Calculated properties

Task: estimate the PBEsol result for BaCa3Pd in #107 (remark: without LO-TO splitting).
Answer: top zone-centre optical mode 191 1/cm

Q: What does rev-vdW-DF2 give for MgGeO3 in Pmma?
A: The K0 is 67 GPa.
Experiment gives MgGeO3 (ilmenite, R-3) a bulk modulus of 187 GPa.

Task: estimate the r2SCAN0 result for NaInZrSe3 in #11.
Answer: volume per atom 26.1 Å³ per atom

Task: estimate the MN12-SX result for KBe2BO3F2 in R32 (-1.5% biaxial strain in the (10-10) plane).
Answer: theoretical bandgap energy 7.79 eV
When unstrained KBe2BO3F2 (R32) is measured, the optical gap is 8.45 eV (UV absorption edge).

Task: estimate the HISS result for Ni3SnN in Pm-3m.
Answer: volume per atom 11.3 Å³ per atom

Q: What does MACE-MPA-0 (machine-learned potential) give for Li5CuO4 in #12 ((100)-plane biaxial strain: -0.5%) (remark: without LO-TO splitting)?
A: The top zone-centre optical mode is 586 1/cm.

Task: estimate the PBEsol result for LaAg2Ga2 in #139.
Answer: K0 88 GPa

Q: What does WC give for YAuS2 in #10 (remark: doubtful: it includes the strain energy of another functional's geometry)?
A: The E_f is -1.26 eV/atom.

Task: estimate the PBEsol result for Ag2InGa in #123 (at the lattice parameters of Mg2InGa).
Answer: DOS near EF (about ±0.2 eV) 0.396 states/eV per atom

Task: estimate the HSE06+D3(BJ) result for TiSnS2Te2 in #156.
Answer: lowest optical-branch frequency at the BZ center (negative for an imaginary mode) 28.92 1/cm

Q: What does r2SCAN+SOC give for Na3SbSe4 in I-42m?
A: The E_f is -0.83 eV/atom.

Task: estimate the PBEsol result for indium phosphide in #136 (remark: without LO-TO splitting).
Answer: top zone-centre optical mode 341 1/cm
In experiments on InP (zinc blende (B3), F-43m), the highest zone-centre phonon is 306.9 cm⁻¹ (confocal micro-Raman).

Task: estimate the PBEsol result for Ga2NAs in #156.
Answer: ρ(300 K) 40.9 μΩ cm

Task: estimate the OFR2 result for PbSnSSe in #160.
Answer: volume per atom 26.2 Å³ per atom

Task: estimate the LDA result for SnGe2 in #164 ((0001)-plane biaxial strain: +0.5%).
Answer: volume per atom 25.7 Å³ per atom

Q: What does MACE-MPA-0 (machine-learned potential) give for Ta4CN3 in #10 (remark: without LO-TO splitting)?
A: The top zone-centre optical mode is 677 1/cm.

Q: What does MACE-MPA-0 (machine-learned potential) give for BeZn2OTe2 in #186?
A: The lowest optical-branch frequency at the BZ center (negative for an imaginary mode) is -142.7 1/cm.

Q: What does AM05 give for Hf2AlC MAX phase in P63/mmc?
A: The E_f is -0.73 eV/atom.

Task: estimate the PBEsol result for Cu2CdHfS2Se2 in #42 (remark: without LO-TO splitting).
Answer: top zone-centre optical mode 355 1/cm

Q: What does HSE06@PBE give for MgCd2S3 in #156?
A: The theoretical bandgap energy is 2.55 eV.

Q: What does MS0 give for MgCdAg2Sc2Te6 in #1?
A: The volume per atom is 34.0 Å³ per atom.

Q: What does r2SCAN give for SrAl2Se4 in #125?
A: The E_f is -1.48 eV/atom.

Task: estimate the r2SCAN+rVV10 result for PbSi4O9 in #5.
Answer: E_f -2.78 eV/atom

Q: What does PBEsol give for Zr5TaAu2 in #115?
A: The C33 is 287.2 GPa, the C44 is 54.45 GPa, the Poisson's ratio (Voigt–Reuss–Hill average) is 0.293, the polycrystalline P-wave velocity is 4.657 km/s, the S-wave velocity of the polycrystalline material is 2.521 km/s and the θD from elastic constants is 310.4 K.

Task: estimate the HISS result for AlPt in #123 (remark: without LO-TO splitting).
Answer: top zone-centre optical mode 224 1/cm

Q: What does BLYP give for Ba4PbTe5 in #139?
A: The conduction-band effective mass is 0.21 m₀.

Task: estimate the PBEsol result for magnesium orthogermanate in #74 (under an applied pressure of 4 GPa).
Answer: lowest optical-branch frequency at the BZ center (negative for an imaginary mode) 153.3 1/cm, mean clamped-ion dielectric constant 3.422 and mean long-wavelength refractive index 1.850
Experiment gives Mg2GeO4 (Fd-3m) at ambient pressure a refractive index of 1.769 (powder, at 589 nm, grain immersion in white light).

Task: estimate the PET-MAD-S 1.6 (machine-learned potential) result for LaAuCdSb2 in #156 (remark: without LO-TO splitting).
Answer: top zone-centre optical mode 145 1/cm

Task: estimate the BLYP result for cubic antiperovskite Ca3GeO in Pm-3m (remark: doubtful: the gap is so narrow that the bands may be crossed or inverted).
Answer: theoretical bandgap energy 0.06 eV
Experiment gives Ca3GeO (Imma) an optical gap of 0.8 eV (from a Tauc plot for a direct gap, at room temperature, by diffuse reflectance, on a pressed powder).

Task: estimate the optB88-vdW result for Ta2Si3C4Ge in #119.
Answer: DOS near EF (about ±0.2 eV) 0.553 states/eV per atom

Q: What does HSE06 give for MgZrNi2 in #225 (+2.25% shear deformation between [001] and [110]) (remark: without LO-TO splitting)?
A: The top zone-centre optical mode is 302 1/cm.

Q: What does HSE06 give for Ba2Rh2Zn in #166?
A: The theoretical bandgap energy is 0.00 eV.